Calculated properties

HSE12s gives trigonal TiNi₂Si₆ (#164) a computed band gap of 0.0 eV.
rSCAN gives Ge9Sn (I-4) (remark: doubtful: the gap is so narrow that the bands may be crossed or inverted) a computed band gap of 0.1 eV. In the lab, Ge0.9Sn0.1 (alloy, Fd-3m) shows a smallest direct gap of 0.53 eV (film, 59 nm, 82 K, photovoltage spectroscopy).
r2SCAN predicts that orthorhombic CN (#58) (at 16 GPa) (remark: doubtful: the k-points may have missed a band edge, or a crossing of bands) has a computed band gap of 4.4 eV.
HSE06 predicts that tetragonal YPd₅Al₄ (#123) (-1.5% uniaxial strain along [100]) has a computed band gap of 0.0 eV.
DD-r2SCANH gives tetragonal Rb₂CdTiO₄ (#82) a computed band gap of 6.1 eV.
r2SCAN gives triclinic C₁₄H₁₈Br₂At₂N₂ (#2) a computed band gap of 2.7 eV.
r2SCAN gives tetragonal Zn₇InN₂ (#123) a computed band gap of 0.0 eV.
r2SCAN predicts that Ag2O (R-3m) (+2.4% biaxial strain in the (0001) plane) has a computed band gap of 0.0 eV. In experiments on unstrained Ag2O (Pn-3m), the band gap is 1.46 eV.
ωB97X gives hexagonal dilithium peroxide (-4.5% biaxial strain in the (10-10) plane, other dimensions held) a computed band gap of 10.5 eV. In experiments on unstrained LiO (P63/mmc), the optical gap is 3.0 eV (powder, 295 K, UV/Vis diffuse reflectance).
HSE06+D3(BJ) predicts that rhombohedral nickel ditelluride (#166) has a computed band gap of 0.0 eV. In the lab, NiTe2 (P-3m1) shows a band gap of 0 eV (a metal, no gap).
SOGGA11 predicts that anti-B-sesquioxide-type trimagnesium dinitride (#12) has a computed band gap of 1.9 eV. In experiments on Mg3N2 (Ia-3), the band gap is 2.8 eV.
r2SCAN gives Ti3Nb3Ge4 (Amm2) (-2% biaxial strain in the (001) plane) a computed band gap of 0.0 eV.
LC-ωPBE predicts that monoclinic Sc₈Te₃Se₉ (#5) (+4.5% biaxial strain in the (010) plane) has a computed band gap of 5.8 eV.
HSE06 gives tetragonal Al₄N₂AsSb (#115) (on the lattice of Ga4N2AsSb) a computed band gap of 0.0 eV.
HSE06 predicts that Mo3Pt5 (Pmm2) (+2.4% uniaxial strain along [100]) has a computed band gap of 0.0 eV.
HSE06 predicts that hexagonal CaAuAs (#187) (-1.2% uniaxial strain along [1-100]) has a computed band gap of 0.0 eV.
HSE06 gives TiV2W (Immm) a computed band gap of 0.0 eV.
WC predicts that cubic bismuth nickel oxide (#221) has a computed band gap of 0.0 eV. Measurements on BiNiO3 (triclinic distorted perovskite, P-1) find a band gap of 1.1 eV (powder, soft X-ray emission and absorption).
optPBE-vdW gives NaScS2 (R-3m) (-3% uniaxial strain along [11-20]) a computed band gap of 1.5 eV.
HSE06 gives triclinic Co₂FePtNi₄Pd₄ (#1) a computed band gap of 0.0 eV.
B3LYP gives MgCN2 (R-3m) (-3% uniaxial strain along [0001]) a computed band gap of 5.8 eV.
rMS-RPBEl predicts that Lu2NiAl4Si2 (I4/mmm) has a computed band gap of 0.0 eV.
HSE06 gives tetragonal SrZrN₂ (#122) a computed band gap of 3.2 eV.
MS1 gives Ti3MoSi4C8 (R3m) (at 3 GPa) a computed band gap of 0.0 eV.